## monoclinic Sn2Ge3Si3 [Cm], [100] axis strained uniaxially by +2.4%
GGA-PBEsol results
lattice parameter along the a axis: 27.48 Å
lattice constant b: 4.082 Å
c: 7.086 Å
calculated density: 4.532 g cm⁻³
mean NN distance: 2.455 Å
shortest bond length from Sn to its first coordination sphere: 2.549 Å

## rhombohedral Al2NP [R3m], [1-100] axis strained uniaxially by +0.8%
PET-OMat-S (machine-learned potential) results
lowest zone-center optical phonon frequency (negative if imaginary): 151.6 1/cm

## TaWAs2 [Pmm2], -1.2% biaxial strain in the (100) plane
r²SCAN results
calculated bandgap energy: 0.00 eV

## rhombohedral NiFeSi2O6 [R-3], (0001) in-plane biaxial strain of +2%
MACE-MPA-0 (machine-learned potential) results
mean atomic volume: 11.3 Å^3/atom

## BiSb3Te6, 2D sheet, biaxially strained in plane by +2%
RPBE+D3 results
ionization potential (IP): 4.94 eV

## trigonal zinc tin lead chloride (ZnSnPbCl6) [P312]
WC results
remark: doubtful
hole conductivity effective mass (directional harmonic mean): 0.627 mₑ

## rhombohedral Sn2S3Te [R-3m], +2% axial strain along [11-20] at fixed cross-section
GGA-PBEsol results
mean NN distance: 2.642 Å
shortest bond length from S to its first coordination sphere: 2.577 Å
largest S–ligand distance in the first coordination shell: 2.623 Å

## ZnSnO2 [P4mm], on the lattice of CdSnO2
r2SCAN+rVV10 results
hole conductivity effective mass (directional harmonic mean): 1.170 mₑ

## tetragonal tantalum vanadium oxide (TaVO5) [P4/nmm]
PET-MAD-S 1.6 (machine-learned potential) results
mean atomic volume: 13.2 Å^3/atom
experimental value: TaVO5 (Pnma): volume 16.19 Å³/atom (diffraction)

## rhombohedral Nb3TiC2N2 [R3m]
GGA-PBEsol results
DOS within ~0.2 eV of EF: 0.321 states/eV per atom

## trigonal TaSiC2 [P3m1], (0001) in-plane biaxial strain of +2.25%
WC results
calculated bandgap energy: 0.00 eV

## CaCoNbO5 [C2/c]
PBE+U results
net magnetization: 0.00 Bohr magnetons per atom